Measurements on unstrained Ta (Im-3m) find a plasma energy of 7.2 eV (295 K, Drude fit) and a plasma energy of 6.2 eV. At the DFT (PBEsol) level, body-centered cubic tantalum metal ((001) in-plane biaxial strain of -0.5%) shows an average DOS within approximately ±0.2 eV of the Fermi level of 1.296 states/eV per atom, a ⟨v_F⟩ of 6.164 10⁵ m/s, a polarization-averaged intraband plasma energy of 9.152 eV, an unscreened plasma energy in the basal plane of 9.199 eV, a ħω_p,c of 9.056 eV and an orientation-averaged ρλ product of 4.109 10⁻¹⁶ Ω m².
When unstrained InP (F-43m) is measured, the electron mass is 0.077 m_e (conductivity). According to TPSS, indium(III) phosphide (uniaxially strained by +2.4% along [110]) has a CBM effective mass of 0.04 m_e.
When MgSe (Fm-3m) is measured, the formation enthalpy is -272 kJ/mol (NaCl type (B1), 298 K). At the DFT (PBE) level, NaCl-type magnesium selenide shows a formation energy from the elements of -1.2 eV/atom.
According to r2SCAN meta-GGA, LaAuGe (P63mc, hexagonal) (P = 1 GPa) (remark: doubtful) has an average DOS within approximately ±0.2 eV of the Fermi level of 0.185 states/eV per atom.
Experimentally, BP (F-43m) at ambient pressure has a volume of 11.77 Å³/atom (diffraction). At the GFN1-xTB (tight binding) level, wurtzite boron monophosphide (P = 2 GPa) shows a volume of 12 Å³ per atom.
When SrS (NaCl structure, Fm-3m) at ambient pressure is measured, the smallest direct gap is 4.83 eV (2 K, at X). According to GW (G0W0@PBE), NaCl-type strontium sulphide (P = 2 GPa) has a calculated E_g^dir of 4.472 eV.
According to DFT (PBEsol), HfW3Al2C2 (P3m1, trigonal) has a volume of 14 Å³ per atom.
When BaF2 (Fm-3m) is measured, the smallest direct gap is 11.0 eV (fluorite, single crystal, Γ15-Γ1 interband transition, above exciton peak, reflection spectra). According to r²SCAN+rVV10, cubic BaF2 (Fm-3m) has a calculated E_g^dir of 7.415 eV.
According to DFT (PBEsol), B2NP (P-4m2, tetragonal) has a bulk elastic modulus of 232 GPa.
As measured, TiN (Fm-3m) has a C44 of 163 GPa (cubic), a Poisson's ratio of 0.25, a longitudinal speed of sound of 9.4 km/s (Brillouin scattering), a transverse speed of sound of 5.72 km/s (Brillouin scattering) and a Debye temperature of 650 K. According to DFT (PBEsol), titanium mononitride has a single-crystal elastic constant C44 of 171.0 GPa, a ν (Hill average) of 0.227, a longitudinal sound velocity v_l (polycrystalline) of 10.15 km s⁻¹, a polycrystalline transverse sound velocity of 6.032 km s⁻¹ and a Debye temperature (elastic) of 945.5 K.
Measurements on LaAlO3 (R-3c) find a band gap of 5.6 eV (single crystal, optical measurement). According to LDA (VWN), rhombohedral LaAlO3 (R-3c) has a calculated energy gap of 3.9 eV.
In experiments on AgBiSe2 (P-3m1), the formation enthalpy is -94.1 kJ/mol (298 K, EMF). According to DFT-LDA, rhombohedral AgBiSe2 (R-3m) (remark: doubtful: it includes the strain energy of another functional's geometry) has a formation energy from the elements of -0.2 eV/atom.